Simulation summary

crystal  space group  method  result  lab value
Cu₃Zn₄  P6₃/m  DFT-r2SCAN  states at the Fermi level per eV per atom of its element (Cu 3d) 0.085; states at the Fermi level per eV per atom of its element (Zn 3d) 0.007  -
K2BaSnTe4  I-42m  r²SCAN+rVV10  energy above hull 2 meV/atom; cohesive energy 3.35 eV/atom; density 4.77 g/cm³; formation energy with spin-orbit coupling -1.151 eV/atom  K2BaSnTe4 (cubic): density 4.745 g/cm³ (single crystal, calculated from X-ray cell)
V₂FeGe  Ama2  DFT-r2SCAN  states at the Fermi level per eV per atom of its element (V 3d) 0.78; states at the Fermi level per eV per atom of its element (Fe 3d) 0.52; states at the Fermi level per eV per atom of its element (Ge 4s) 0.014; states at the Fermi level per eV per atom of its element (Ge 4p) 0.10  -
In₄As₃Te  I4̄2m  r²SCAN+rVV10  absorption of a small sphere in water (400 to 700 nm) 4.7 μm²/μm³; absorption of a small sphere in water (700 to 1350 nm) 14 μm²/μm³  -
C₆H₈ClNO₂  P1̄  r²SCAN+rVV10  mean Bader charge (C) 0.37 e; mean Bader charge (H) 0.28 e; mean Bader charge (O) -1.19 e; mean Bader charge (N) -1.36 e; mean Bader charge (Cl) -0.75 e  -
Ti₂Pd₉Sn  P4/mmm  DFT-r2SCAN  mean Bader basin volume (Ti) 9.6 Å³; mean Bader basin volume (Pd) 16.4 Å³; mean Bader basin volume (Sn) 15.6 Å³  -
K₂Tl₂Te₂S  C2/m  r²SCAN+rVV10  states at the Fermi level 0.034 per eV per atom  -
Sr2ScTaO6  Fm-3m  DFT-r2SCAN  energy above hull 20 meV/atom; cohesive energy 6.74 eV/atom; density 6.23 g/cm³; formation energy with spin-orbit coupling -3.481 eV/atom  -
ZrFe₄Al  F4̄3m  DFT-r2SCAN  interband ε2 (0.5 eV) 78; interband ε2 (0.75 eV) 66; interband ε2 (1 eV) 47; interband ε2 (1.25 eV) 34; interband ε2 (1.5 eV) 32; interband ε2 (2 eV) 24  -
ZnIn₂S₄  R3m  DFT-HSE06  theoretical least direct gap 1.08 eV; theoretical band gap with spin-orbit coupling 1.07 eV  ZnIn2S4 (hexagonal, P63mc): band gap 2.5 eV (powder, 300 K, UV-Vis diffuse reflectance); ZnIn2S4 (phase not stated): optical gap 2.43 eV (powder, direct, hydrothermal microspheres, UV-Vis DRS Tauc plot)
LiY₃SiS₇  P6₃  r²SCAN shifted to the HSE06 gap  refractive index at long wavelengths 2.50; electronic permittivity 6.23; refractive index at 589 nm 2.63; birefringence at long wavelengths 0.008; birefringence at 589 nm 0.008; Abbe number 15  -
FeInO  P4/mmm  r²SCAN+rVV10  mean Bader basin volume (Fe) 11.5 Å³; mean Bader basin volume (In) 25.5 Å³; mean Bader basin volume (O) 13.1 Å³  -
La2ScS3  P-3m1  DFT-r2SCAN  shear modulus 43.7 GPa; Young's modulus 113 GPa; Poisson ratio 0.29; density 5.10 g/cm³; hydrostatic bulk modulus 88.6 GPa; universal anisotropy index 2.1  -
CsRbNbF₆  P3̄1c  DFT-r2SCAN  nearest neighbours (Nb–F) 1.99 Å; nearest neighbours (Rb–F) 2.85 Å; nearest neighbours (Cs–F) 2.96 Å  -
YScRuPt  P4mm  DFT-r2SCAN  interband ε2 (0.5 eV) 94; interband ε2 (0.75 eV) 74; interband ε2 (1 eV) 53; interband ε2 (1.25 eV) 36; interband ε2 (1.5 eV) 21; interband ε2 (2 eV) 15  -
RbCu3S2  C2/m  DFT-r2SCAN  hole mass (along b) 0.30 m_e; hole mass (at 25° from [101]) 5.5 m_e; hole mass (at 6° from [10−1]) 20 m_e  -
Cs3TlMg2I8  P-3m1  r²SCAN+rVV10  energy above hull 66 meV/atom; cohesive energy 2.77 eV/atom; density 4.08 g/cm³; formation energy with spin-orbit coupling -1.325 eV/atom  -
C14H16Cl2GaNP2S2  P-1  r²SCAN+rVV10  quadrupole coupling size (Ga) 9.53 MHz; highest NQR line (Ga) 5.46 MHz  -
La2Au3Sb  Pmm2  DFT-r2SCAN  reflectance (450 nm) 42 %; reflectance (550 nm) 45 %; reflectance (633 nm) 47 %; reflectance (650 nm) 47 %  -
Au₅Zn₄In  P4/mmm  DFT-r2SCAN  mean Bader basin volume (Au) 20.4 Å³; mean Bader basin volume (Zn) 11.4 Å³; mean Bader basin volume (In) 17.7 Å³  -
Rh₅Pd  P4/mmm  DFT-r2SCAN  electrons per atom (filled shells, Rh 4d) 8.1; band centre from the Fermi level (filled shells, Rh 4d) -3.06 eV; electrons per atom (filled shells, Pd 4d) 9.2; band centre from the Fermi level (filled shells, Pd 4d) -3.18 eV  -
AgPH2S4  P1  DFT-r2SCAN  mean Bader basin volume (Ag) 23.0 Å³; mean Bader basin volume (P) 10.1 Å³; mean Bader basin volume (H) 6.8 Å³; mean Bader basin volume (S) 29.2 Å³  -
Y₆As₃TeSe₂  C2/m  r²SCAN+rVV10  band centre from the Fermi level (filled shells, Te 5s) -12.79 eV; electrons per atom (filled shells, Te 5p) 4.5; band centre from the Fermi level (filled shells, Te 5p) -4.37 eV; electrons per atom (filled shells, Se 4p) 4.7; band centre from the Fermi level (filled shells, Se 4p) -4.79 eV  -
Sr₁₀(AsO₄)₆S  P3̄  DFT-r2SCAN  quadrupole coupling size (S) 6.92 MHz; highest NQR line (S) 3.46 MHz  -
C₁₃H₁₈O₆  C2  r²SCAN+rVV10  volume 8.5 Å³ per atom  -
Cs₂RbAgF₆  Fm3̄m  DFT-HSE06  theoretical least direct gap 3.11 eV  -
CsGeVF6  P1  DFT-HSE06  sizes of the largest moments within atomic spheres (V) 1.46 μB  -
CoIr₂Pd  R3̄m  DFT-r2SCAN  largest spin moment within a sphere 2.12 μB  -
NaCeVF₆  P3̄1c  r²SCAN+U shifted to the HSE06 gap  onset of direct absorption at 1 per μm 3.72 eV; theoretical onset above band gap 0.02 eV; onset of direct absorption at 10 per μm 3.72 eV; direct absorption at 589 nm 0.00 per μm; efficiency of an ideal solar cell 0.5 μm thick by direct absorption 0.4 %  -
Cs₆Mn₃Cl₁₄  P3  r²SCAN+U+rVV10  volume 35.0 Å³ per atom  -
Ca2MnTa2O8  C2/c  DFT-HSE06  theoretical least direct gap 4.45 eV; theoretical band gap with spin-orbit coupling 4.39 eV  -
half-Heusler VCoSn  -  DFT-r2SCAN  gap slope with pressure 3.8 meV/GPa; theoretical gap slope with log volume -0.63 eV; theoretical least direct gap slope with log volume -1.49 eV; hydrostatic bulk modulus 163 GPa  -